Computed values

At the hybrid DFT (HSE06) level, Ag5CdSr in I-4m2 shows a computed band gap of 0.00 eV.

At the PET-OMat-S (machine-learned potential) level, TaTe4 (tantalum tetratelluride) in P4/mcc (shear strain of +3.38% between the [110] and [001] directions) shows an energy relative to the unstrained cell of 1.030 meV/atom and a shear stress of 0.312 GPa.

According to DFT (r2SCAN), KTaO3 (KTO) in Cmmm has a density of 6.660 g/cm³, a mean distance to the nearest neighbour of 2.133 Å, a lattice constant a of 5.832 Å, a lattice constant b of 11.63 Å, a lattice constant c of 3.943 Å and a shortest distance from Ta to another atom of 1.973 Å. As measured, KTaO3 (cubic perovskite, Pm-3m) has a density of 7.012 g/cm³.

At the DFT (r2SCAN) level, BrGaO4Sb2 in P4/mmm shows an onset of strong absorption (10 per μm) of 3.257 eV, a reflectance at 589 nm of 20.75 %, a refractive index at 589 nm of 2.673, an extinction coefficient at 589 nm of 0.019, a refractive index at 193 nm of 1.626 and an extinction coefficient at 193 nm of 2.135.

According to DFT-PBEsol, Mg2O6SrTe in R-3 (pressurized to 10 GPa) has a computed smallest direct gap of 3.985 eV.

At the PBEsol+SOC level, TaCo2Ga in Fm-3m shows a density of states within about 0.2 eV of the Fermi level of 0.455 states/eV per atom, a largest spin moment on one atom of 0.973 μB and a largest orbital moment on one atom, in size of 0.057 μB.

At the SevenNet-0 (machine-learned potential) level, Co5Ni in P4/mmm shows an elastic constant C44 of 81.34 GPa, a Poisson's ratio (Hill average) of 0.312, a longitudinal speed of sound in a polycrystal of 5.081 km/s, a transverse speed of sound in a polycrystal of 2.655 km/s and an elastic Debye temperature of 399.5 K.

At the DFT (r2SCAN) level, Pt4SiSn3Ti4 in Pmm2 shows a density of 9.871 g/cm³, a mean distance to the nearest neighbour of 2.584 Å, a lattice constant a of 4.310 Å, a lattice constant b of 8.650 Å, a lattice constant c of 6.118 Å and a mean distance from the Sn site to its 4 nearest neighbours of 2.682 Å.

At the vdW-DF3-opt2 level, BiO2 (bismuth tetroxide) in C2/c (-1.6% strain applied along the [100] axis) shows a volume of 14.2 Å³ per atom. Experimentally, unstrained BiO2 (C2/c) has a volume of 13.98 Å³/atom (diffraction).

At the MACE-MPA-0 (machine-learned potential) level, scheelite-type calcium molybdate in I4_1/a ((001) plane strained biaxially by -2%) shows a volume of 13.5 Å³ per atom. Experiment gives unstrained CaMoO4 (I41/a) a volume of 12.98 Å³/atom (diffraction).

According to DFT-PBEsol, Hg2ZnSeTe2 in Imm2 (-3.6% uniaxial strain along [100], other dimensions held) (remark: without LO-TO splitting) has a highest zone-center phonon frequency of 197 cm⁻¹.

At the DFT-PBEsol level, Ga6N2P3As in P3m1 shows a formation energy of -0.22 eV per atom.

According to DFT-PBEsol, Cu9Li2Pd in P-3m1 has a longitudinal speed of sound in a polycrystal of 4.849 km/s, a transverse speed of sound in a polycrystal of 2.358 km/s and an elastic Debye temperature of 347.2 K.

According to SevenNet-l3i5 (machine-learned potential), NiWZr2 in P4/mmm has a formation energy of -0.15 eV per atom.

According to rVV10, Y2S2Se in R-3m has a volume of 26.8 Å³ per atom.

According to DFT-PBEsol, Al5Ir2Rh3 in P4/mmm has a volume of 13.2 Å³ per atom.